Calculated properties

Task: estimate the r2SCAN+U result for triclinic AlTi7F24 [P-1].
Answer: volumetric mass density 3.19 g/cm³ and decomposition energy (negative if stable) 6 meV per atom

Q: What does r2SCANh give for rhombohedral CuGeAsS [R3m]?
A: The calculated smallest direct band-gap energy Eg,dir is 0.30 eV, the volumetric mass density is 5.05 g/cm³ and the decomposition energy (negative if stable) is -30 meV per atom.

Q: What does r2SCAN+rVV10 give for a neutral tellurium vacancy in tetragonal Ag2MgGeTe4 [I-4] (under tellurium-rich conditions)?
A: The formation enthalpy is 1.90 eV.

Q: What does DFT-r2SCAN give for hexagonal Pt3Tl2 [P63/mmc]?
A: The volumetric mass density is 16.80 g/cm³, the decomposition energy (negative if stable) is -7 meV per atom, the energy of cohesion is 4.40 eV atom⁻¹ and the density of states at the Fermi level is 0.10 per eV per atom.

Q: What does r2SCAN+rVV10 give for MgHg4Te5 [I-4]?
A: The cell volume per atom is 34.5 Å³ per atom.

Q: What does DFT-r2SCAN give for orthorhombic PuPt [Cmcm]?
A: The calculated electronic band gap is 0.00 eV.

Q: What does DFT-r2SCAN give for cubic EuTiO3 [Pm-3m]?
A: The modulus of elasticity in shear is 114 GPa and the modulus of elasticity in tension is 287 GPa.
In experiments on it, the Young's modulus is 280 GPa (from the resonant ultrasound elastic moduli of Li et al.).

Task: estimate the DFT-r2SCAN result for monoclinic Lu(SeO3)F [P21/m].
Answer: formation energy -2.54 eV atom⁻¹

Q: What does DFT-HSE06 give for orthorhombic AgTaO3 [Cmcm]?
A: The n-type Fermi surface complexity factor Nv*K* from HSE06 is 3, the HSE06 conduction-band effective mass in the light-mass direction is 0.34 m_e, the largest principal electron effective mass (HSE06) is 2.50 m_e, the min[E_CB2(k) − E_CB1(k)] for k near the CBM (HSE06) is 0.01 eV, the assured HSE06 conduction-band complexity factor is 2.3 and the assured electron density-of-states effective mass (HSE06) is 0.90 m_e.

Q: What does r2SCAN+rVV10 give for the (110) surface of Cd5TeSe4 [Imm2]?
A: The surface energy is 0.59 J/m².

Q: What does r2SCAN+U give for triclinic Sr7BiW16O48 [P1]?
A: The B0 is 97 GPa.

Q: What does DFT-r2SCAN give for hexagonal CaNi2Zn3 [P6/mmm]?
A: The cell volume per atom is 15.4 Å³ per atom.